BeCdNI (P3m1), at 5 GPa
functional: HSE06
calculated Eg^dir: 1.855 eV

tetragonal cadmium orthosilicate (Cd2SiO4) (I4/mmm, #139)
functional: HSE06@PBE
calculated Eg^dir: 3.242 eV

B1 magnesium sulfide
functional: GW (G0W0 from PBE)
calculated Eg^dir: 4.985 eV

trigonal molybdenum sulfide selenide (MoSeS) (P-3m1, #164)
functional: rev-vdW-DF2
calculated Eg^dir: 0.698 eV

tetragonal zirconium disulfide (ZrS2) (P42/nmc, #137)
functional: PW91
calculated Eg^dir: 0.899 eV

trigonal ordered Sc0.5Al0.5N (P3m1, #156), -1.5% (0001) biaxial strain
functional: PBE
calculated Eg^dir: 3.066 eV

Al7PAs6 (Imm2), -1% biaxial strain in the (001) plane
functional: PBE
calculated Eg^dir: 1.450 eV

alpha-cristobalite SiO2 (P41212), +2% uniaxial strain along [110]
functional: revTPSS
calculated Eg^dir: 5.813 eV
lab value: unstrained SiO2 (P42/mnm): optical gap = 8.75 eV (single crystal, 290 K, optical absorption threshold)

tetragonal Ge2Si (I-4m2, #119), +1% (110) biaxial strain
functional: rev-vdW-DF2
calculated Eg^dir: 0.471 eV

SiGe (R3m)
functional: HSE06
calculated Eg^dir: 1.478 eV

trigonal ordered GaP0.5As0.5 (P3m1, #156), applied [11-20]–[1-100] shear of +1.5%
functional: HSE06@PBE
calculated Eg^dir: 1.563 eV
lab value: GaP0.5As0.5 (alloy, F-43m): smallest direct gap = 2.04 eV (polycrystal, 1e+17 carriers per cm³, 300 K, electroreflectance)

trigonal ordered Ge0.75Si0.25 (P3m1, #156)
functional: HSEsol
calculated Eg^dir: 0.552 eV